formula & symmetry & case & expt. & method & remark & result \\
\hline
NiPt$_{2}$PdGe$_{2}$ & P3m1, trigonal & - & - & HSE06 hybrid DFT & - & calculated energy gap 0.0 eV \\
Fe4RhPt & F-43m & neutral Rh-on-Pt antisite, 24-atom cell & - & r2SCAN meta-GGA & - & average outward movement of the atoms coordinating the defect site -0.005 angstrom; largest displacement of a host atom 0.006 angstrom \\
ordered Sc$_{2}$CS$_{0.5}$Te$_{0.25}$Se$_{0.25}$ & Imm2, orthorhombic & - & - & BEEF-vdW & doubtful: it includes the strain energy of another functional's geometry & ΔE$_{mix}$ vs. P$\bar{6}$m2 Sc$_{4}$C$_{2}$SSe and P$\bar{6}$m2 Sc$_{4}$C$_{2}$STe 12.24 meV/atom \\
SnLa$_{4}$Se$_{3}$(100) surface & I4/mmm, tetragonal & 9.2 Å slab & - & HISS & doubtful: it includes the strain energy of another functional's geometry & E$_{surf}$ 0.5 J/m2 \\
Cd2SnSiO6 & R3 & - & - & optB88-vdW & - & calculated largest spacing between adjacent energy levels near the Fermi level 1.774 eV; calculated energy gap between occupied and unoccupied states 1.774 eV \\
Cu$_{3}$BaO$_{4}$ & Cmmm, orthorhombic & Li at the Cu position (site 1 of 2), 16.7% Li substitution & - & r2SCAN meta-GGA & - & unit-cell parameter a 5.473 angstrom; cell length b 10.96 angstrom; cell length c 3.941 angstrom; average of the 4 shortest interatomic distances from the doping site 1.983 angstrom; volumetric strain based on volume per atom -1.115 % \\
CuMo$_{5}$Nb$_{6}$ & Immm, orthorhombic & - & - & BEEF-vdW & - & density of states N(E) averaged over approximately E$_{F}$ ± 0.4 eV 0.738 states/eV per atom \\
La2Rh4Ga3Al & P-4m2 & neutral Al-on-Rh antisite (site 1 of 3), 30-atom cell, from the pure elements & - & HSE06 hybrid DFT & doubtful: it includes the strain energy of another functional's geometry & defect formation enthalpy ΔH$_{f}$ 1.6 eV \\
Zr4GaSi & P4/mcc & - & - & r2SCAN meta-GGA & - & E$_{f}$ -0.7 eV atom⁻¹ \\
Zr$_{3}$C$_{2}$Sn & P6$_{3}$/mmc, hexagonal & Hf at the Zr position (3-fold site), 1-in-18 replacement & - & HSE06 hybrid DFT & - & energy of substitution 0.1 eV \\
IrBa(11$\bar{2}$0) surface & R$\bar{3}$m, rhombohedral & 8.7 Å slab & - & DFT-LDA & - & density of states N(E) averaged over approximately E$_{F}$ ± 0.2 eV 0.987 states/eV per atom; largest atomic spin magnetic moment 0.000 μB \\
ZnMgSr & P$\bar{6}$m2, hexagonal & - & - & GGA-PBEsol & - & lowest Γ-point phonon frequency excluding acoustic modes (imaginary reported as negative) 86.51 cm⁻¹ \\
GaMnGe & I4/mmm, tetragonal & - & GaMnGe (Cu2Sb type, P4/nmm): ordered moment 1.66 μB (for Mn, M(I) site) & r2SCAN meta-GGA & - & density of states N(E) averaged over approximately E$_{F}$ ± 0.4 eV 0.484 states/eV per atom; near-E$_{F}$ spin polarization -18.74 %; largest atomic spin magnetic moment 3.291 μB \\
Sn$_{2}$Ni$_{3}$Cu$_{3}$ & Pm, monoclinic & - & - & MACE-MPA-0 (machine-learned potential) & - & polycrystalline transverse sound velocity 2.215 km s⁻¹; Θ$_{D}$ (elastic) 311.1 K \\
rock-salt SnSe & Fm-3m & B substituting for Sn, 1 in 16 & - & r2SCAN meta-GGA & - & unit-cell parameter a 6.090 angstrom; average of the 6 shortest interatomic distances from the doping site 2.599 angstrom \\
GaZnMg & C2/m, monoclinic & - & - & DFT-LDA & - & density of states N(E) averaged over approximately E$_{F}$ ± 0.2 eV 0.300 states/eV per atom \\
Cs2PtF6 & P-3m1 & (10-10) surface, 10.7 Å film & - & HSEsol & - & calculated minimum direct band gap 4.885 eV \\
ScY$_{2}$As$_{2}$ & P4/mbm, tetragonal & Al at the As position, 1-in-12 replacement & - & GGA-PBEsol & - & density of states N(E) averaged over approximately E$_{F}$ ± 0.4 eV 0.742 states/eV per atom \\
LaLi$_{2}$NaP$_{2}$(11$\bar{2}$0) surface & P$\bar{3}$m1, trigonal & 6.4 Å slab & - & r2SCAN meta-GGA & - & EA 2.8 eV \\
GaLiSi$_{2}$O$_{6}$ clinopyroxene & C2/c, monoclinic & Bi at the Si position, 1-in-8 replacement & - & AM05 & - & net spin magnetic moment per cell 1 μB; largest atomic spin magnetic moment 0.216 μB \\
ordered ZnS$_{0.625}$Se$_{0.125}$Te$_{0.25}$ & P3m1, trigonal & neutral vacant S site (site 5 of 5), supercell size: 64 atoms & - & HSE06 hybrid DFT & - & calculated largest spacing between adjacent energy levels near the Fermi level 0.771 eV; calculated energy gap between occupied and unoccupied states 0.771 eV \\
ordered Cd$_{0.25}$Hg$_{0.25}$Zn$_{0.5}$Te & Amm2, orthorhombic & neutral Cd-on-Hg antisite, supercell size: 32 atoms & - & DD-RSH-CAM & - & calculated largest spacing between adjacent energy levels near the Fermi level 1.561 eV; calculated energy gap between occupied and unoccupied states 1.561 eV \\
alpha-UNa$_{2}$O$_{4}$(100) surface & - & 14.2 Å slab & - & PBEsol+U+D3(BJ) & - & EA 3.4 eV \\
Pb2RuBiO6 & - & (001) film, about 8 Å thick (on the ordered crystal's own axes), with Sr for the outermost Pb & - & HSE06 hybrid DFT & - & EA 2.2 eV \\
GaIn$_{2}$Ba(010) surface & Amm2, orthorhombic & 10.1 Å slab & - & r2SCAN meta-GGA & - & average nearest-neighbour interatomic distance 3.060 angstrom; distance between the top and bottom atomic planes of the slab 8.392 angstrom; shortest interatomic distance 2.615 angstrom \\
Li$_{2}$CsH$_{3}$O$_{3}$ & P2$_{1}$/m, monoclinic & - & a = 6.519, b = 5.271, c = 6.401 Å (on the paper's own axes) & HSE06 hybrid DFT & - & unit-cell parameter a 6.527 angstrom; cell length b 5.274 angstrom; cell length c 6.433 angstrom; β angle of the conventional unit cell 107.6 ° \\
GaAl2AsSb2 & Cm & - & - & rSCAN & doubtful: it includes the strain energy of another functional's geometry & E$_{f}$ -0.3 eV atom⁻¹ \\
Ga$_{2}$Rh$_{2}$Y(100) surface & P4/nmm, tetragonal & 6.3 Å slab & - & BEEF-vdW & - & WF 4.3 eV \\
TaNaN$_{2}$ & I$\bar{4}$2d, tetragonal & - & - & DFT-LDA & - & relative permittivity ε$_{r}$ (electronic contribution, averaged over directions) 5.709; mean long-wavelength refractive index 2.389; n$_{e}$ − n$_{o}$ 0.192 \\
GaIn$_{7}$GeP$_{7}$ & P1, triclinic & dopants on nearby sites & - & PET-OMat-S+D3(BJ) (machine-learned potential) & - & pair binding energy (negative = bound) -0.226 eV \\
corundum-type In$_{2}$S$_{3}$ & - & I at the S position, 1-in-18 replacement & - & r2SCAN meta-GGA & - & unit-cell parameter a 6.674 angstrom; cell length c 18.19 angstrom; average of the 4 shortest interatomic distances from the doping site 3.148 angstrom; volumetric strain based on volume per atom 4.599 % \\
Au$_{2}$Pd$_{2}$Ca$_{7}$ & Imm2, orthorhombic & - & - & r2SCAN meta-GGA & - & unit-cell parameter a 4.159 angstrom; cell length b 15.43 angstrom; cell length c 9.515 angstrom; ρ$_{calc}$ 4.828 g cm⁻³; average nearest-neighbour interatomic distance 3.009 angstrom; shortest interatomic distance 2.934 angstrom \\